Simulation summary

## Ge11C (P3m1, trigonal), (0001) biaxial strain, ε = +0.8%
GFN1-xTB (tight binding) results
cell volume per atom: 22.6 Å³ per atom

## TiSiO4 (P2, monoclinic)
r2SCAN+D3(BJ) results
cell volume per atom: 14.8 Å³ per atom

## TaSi4C5 (R3m, rhombohedral)
PET-MAD-S 1.6 (machine-learned potential) results
cell volume per atom: 11.1 Å³ per atom

## Sn2CSi (R3m, rhombohedral), (0001) biaxial strain, ε = +0.5%
PET-OMAD-S (machine-learned potential) results
cell volume per atom: 21.0 Å³ per atom

## CsAgO (I4/mmm, tetragonal), initial symmetry I-4m2
MACE-MPA-0 (machine-learned potential) results
cell volume per atom: 28.2 Å³ per atom
observed: volume = 26.96 Å³/atom (diffraction)

## Zr8Mo4CN3 (P-3m1, trigonal), pressure: 16 GPa
r2SCAN+SOC results
calculated band-gap energy: 0.00 eV

## CoBC (P-6m2, hexagonal), pressure: 6 GPa
PBE results
lattice parameter along the a axis: 2.723 Å
c: 3.521 Å
mass density: 6.005 g/cm^3
nearest-neighbor distance averaged over all atoms: 1.835 Å
shortest center-to-vertex distance in the Co coordination polyhedron: 2.360 Å
maximum distance from Co to its first-shell neighbors: 2.360 Å

## Ga5Al5C6As2 (P3m1, trigonal)
MACE-MPA-0 (machine-learned potential) results
cell volume per atom: 14.1 Å³ per atom

## Y3Sc3FeSb2 (Amm2), +2% uniaxial strain along [010]
r2SCAN results
electronic DOS in a window of about ±0.2 eV centered on the Fermi energy: 0.962 states/eV per atom
energy relative to the unstrained structure: 2.410 meV per atom
tension-positive uniaxial stress: 1.548 GPa

## CrCdSTe (P3m1, trigonal)
SevenNet-l3i5 (machine-learned potential) results
remark: doubtful: it relaxed to a cell whose proportions differ from the given one's by over 8%
ΔEf: -0.29 eV/atom

## TiSi (Fm-3m, cubic)
PBE results
remark: without LO-TO splitting
highest-frequency Γ mode without LO–TO splitting: 395 1/cm

## CsKCl2 (R-3m), +1% biaxial strain in the (0001) plane, other dimensions held
PBEsol results
remark: without LO-TO splitting
highest-frequency Γ mode without LO–TO splitting: 138 1/cm

## CdZn5S3Se3 (Cm, monoclinic), (100) biaxial strain, ε = +3%
LDA results
directionally averaged hole effective mass (harmonic mean): 0.304 m₀
energy relative to the unstrained structure: 14.71 meV per atom
average in-plane stress (tensile positive): 3.760 GPa

## SnSiS2Se2, two-dimensional (2D) nanosheet
PBEsol+D3(BJ) results
remark: doubtful
VBM depth below vacuum: 5.54 eV

## Ru2WVO8 (Cmmm, orthorhombic), lattice parameters set to Hf2WVO8 values
r2SCAN results
calculated band-gap energy: 0.00 eV

## La2Au4CdGe (R-3m, rhombohedral), (10-10) biaxial strain, ε = +1.6%
PBEsol results
perpendicular strain ε⊥ along the (10-10) normal: -2.024 %

## CaCuOS (Pmmm, orthorhombic), pressure: 4.5 GPa
CHGNet 0.3.0 (machine-learned potential) results
cell volume per atom: 15.4 Å³ per atom

## ZrSiC2 (P6_3mc, hexagonal)
LDA results
directionally averaged hole effective mass (harmonic mean): 0.696 m₀

## α-KBH4 (F-43m, cubic), uniaxially strained by -1% along [110]
SevenNet-l3i5 (machine-learned potential) results
cell volume per atom: 12.5 Å³ per atom
observed: unstrained KBH4 (P42/nmc): volume = 12.01 Å³/atom (diffraction)

## MgSnSeTe (P4/mmm, tetragonal)
PBEsol results
remark: doubtful: it includes the strain energy of another functional's geometry
ΔEf: -0.62 eV/atom

## PtSSe, two-dimensional (2D) nanosheet, isotropic in-plane strain of +0.8%
rVV10 results
energy relative to the unstrained structure: 1.387 meV per atom
avg. in-plane σ2D (tension > 0): 0.740 N/m

## SrFeO2 (P4/mmm), spins alternating (001) planes
WC results
cell volume per atom: 13.1 Å³ per atom
observed: SrFeO2 (P4/mmm): volume = 13.84 Å³/atom (diffraction)

## BCT-ZnO
PBEsol+D3 results
calculated band-gap energy: 1.00 eV
observed: ZnO (P63mc): band gap = 3.2 eV (bulk)

## TaSnS4, two-dimensional (2D) nanosheet, -1.5% in-plane uniaxial strain perpendicular to the shortest lattice vector
LDA results
electronic DOS in a window of about ±0.2 eV centered on the Fermi energy: 0.423 states/eV per atom
energy relative to the unstrained structure: 1.768 meV per atom
σ2D (uniaxial, tensile positive): -1.140 N/m

## Ti3Al5 (Pmmm, orthorhombic)
PBE results
electronic DOS in a window of about ±0.2 eV centered on the Fermi energy: 0.580 states/eV per atom

## rock-salt TiN, -4.5% equibiaxial strain in (001), other strain components zero
LDA results
nearest-neighbor distance averaged over all atoms: 1.995 Å
shortest center-to-vertex distance in the N coordination polyhedron: 1.995 Å
maximum distance from N to its first-shell neighbors: 2.089 Å

## KTlBr2 (P-3m1, trigonal)
PBE results
directionally averaged hole effective mass (harmonic mean): 1.243 m₀
shear modulus (VRH average): 6.43 GPa
VRH Young's modulus: 16.84 GPa
C11: 20.22 GPa
C12: 11.27 GPa

## TaNbP2 (Imm2), +1.5% uniaxial strain along [010]
PBEsol results
energy relative to the unstrained structure: 2.861 meV per atom
tension-positive uniaxial stress: 3.757 GPa

## zinc-blende GaN (F-43m, cubic), (001) biaxial strain, ε = +2.4%
GFN1-xTB (tight binding) results
energy relative to the unstrained structure: 6.716 meV per atom
average in-plane stress (tensile positive): 3.420 GPa

## In2GaAl2As5 (Cm)
PBEsol results
ΔEf: -0.30 eV/atom

## Mo3CrCN3 (Pm, monoclinic), pressure: 1.5 GPa
PBEsol results
electronic DOS in a window of about ±0.2 eV centered on the Fermi energy: 0.517 states/eV per atom

## GaB3N2Sb2 (Cm)
r2SCAN+D3(BJ) results
remark: doubtful: it includes the strain energy of another functional's geometry
ΔEf: -0.02 eV/atom